Q: What does r2SCAN+rVV10 give for black P in Cmce?
A: The average volume per atom is 19.7 A^3/atom.
In experiments on it, the volume is 19.03 Å³/atom (293 K, diffraction).